Calculated properties

crystal; symmetry; system; functional; remark; result; measured
RbAu5; P6/mmm; -; DFT-LDA; -; "density ρ 14.40 g/cm³; mean nearest-neighbour (NN) spacing 2.837 angstrom; unit cell dimension a 5.686 angstrom; c lattice constant 4.408 angstrom; mean Rb-site bond distance (CN = 18) 3.493 angstrom"; a = 5.762, c = 4.442 Å (diffraction)
Pb2TiSnO6; P4mm; +2% [110] uniaxial strain; rVV10; doubtful; "c lattice constant 9.128 angstrom; density ρ 7.862 g/cm³; strain averaged over the two transverse directions -1.579 %"; -
AuVO2; R-3m; -; DFT-LDA; doubtful: it relaxed to a cell whose proportions differ from the given one's by over 8%; theoretical bandgap energy 0.00 eV; -
silver bismuth sulfide; Amm2; -; DFT (PBEsol); -; formation energy -0.18 eV atom⁻¹; AgBiS2 (phase not stated): formation enthalpy = -118.6 kJ/mol (298 K, EMF)
Li3Zn2; R-3m; -; DFT (PBE); -; near-Fermi-level density of states (DOS, window half-width ≈ 0.2 eV) 0.352 states/eV per atom; -
TaSiC2; P3m1; +1.5% (0001) biaxial strain; DFT (PBE); -; V/N 12.7 Å3/atom; -
Ag2Mn2O3; P43212; -; PBE+U; -; total magnetic moment per atom 0.00 μB/atom; -
MnMoP2; P-6m2; P = 3 GPa; hybrid DFT (HSE06); -; total magnetic moment per atom 0.00 μB/atom; -
Ba2LaNbO6; P4/mmm; P = 7.5 GPa; DFT (r2SCAN); -; V/N 15.8 Å3/atom; Ba2LaNbO6 (C2/m) at ambient pressure: volume = 15.61 Å³/atom (300 K, diffraction)
SnOS; P213; -; WC; -; theoretical bandgap energy 0.16 eV; -
HfScAuGa; F-43m; -; PET-OMat-S (machine-learned potential); -; "G_VRH 20.60 GPa; isotropic Young's modulus in the Voigt–Reuss–Hill (VRH) scheme 58.04 GPa; elastic stiffness constant C11 112.6 GPa; elastic stiffness constant C12 102.4 GPa; elastic stiffness constant C44 47.03 GPa; VRH Poisson's ratio 0.409"; -
TaZrN2; P-6; -; DFT (PBEsol); -; near-Fermi-level density of states (DOS, window half-width ≈ 0.4 eV) 0.403 states/eV per atom; -
InGaO3; I4/mcm; at 5 GPa; HSE06@PBE; -; theoretical E_g^dir 1.907 eV; InGaO3 (β-Ga2O3 type, C2/m) at ambient pressure: band gap = 3.3 eV (approximate)
As3N5; Imm2; -; DFT (r2SCAN); -; theoretical E_g^dir 2.095 eV; -
SnS2; I-42d; -1.5% biaxial strain in the (100) plane; DFT-LDA; -; "c lattice constant 10.28 angstrom; density ρ 4.112 g/cm³; mean nearest-neighbour (NN) spacing 2.393 angstrom; smallest first-neighbour distance of sulfur 2.392 angstrom; first-shell S bond distance (max.) 2.394 angstrom; strain perpendicular to the (100) plane 1.653 %"; unstrained SnS2 (P-3m1): density = 4.5 g/cm³ (288 to 298 K)
omega-phase titanium; -; +0.5% [11-20] uniaxial strain; DFT (PBE); without LO-TO splitting; top zone-centre optical mode 218 1/cm; -
TaGeSi; I4mm; -2% [110] uniaxial strain; DFT (PBE); -; "Fermi-level density of states 0.281 states/eV per atom; mean Fermi speed 7.644 10⁵ m/s; strain energy E_s 7.382 meV per atom; axial stress under uniaxial loading (tensile positive) -7.538 GPa"; -
CSi3; P-4m2; -; DFT (PBE); without LO-TO splitting; top zone-centre optical mode 612 1/cm; -
Sc4CdPb; P-6m2; +3% strain along the [1-100] axis, no transverse cell relaxation; DFT (PBEsol); -; theoretical bandgap energy 0.00 eV; -
antiperovskite Sc3AlC; Pm-3m; -; PET-OMat-S (machine-learned potential); -; softest optical mode frequency at q = 0 (negative if unstable) 182.9 1/cm; -
CaRuO2Se; P4/mmm; P = 5 GPa; DFT (PBE); doubtful; total magnetic moment per atom 0.11 μB/atom; -
Hf3SSe5; R3; -0.5% (0001) biaxial strain; r²SCAN+D3(BJ); -; V/N 24.5 Å3/atom; -
zirconium diselenide; -; 2D sheet; DFT (PBE); -; "mean nearest-neighbour (NN) spacing 2.702 angstrom; separation of the outermost nuclei along the surface normal 3.165 angstrom; unit cell dimension a 3.793 angstrom; mean Zr-site bond distance (CN = 6) 2.702 angstrom"; -
211 MAX phase vanadium aluminum carbide; -; +2% [0001] uniaxial strain; PET-OMat-S (machine-learned potential); -; V/N 12.1 Å3/atom; -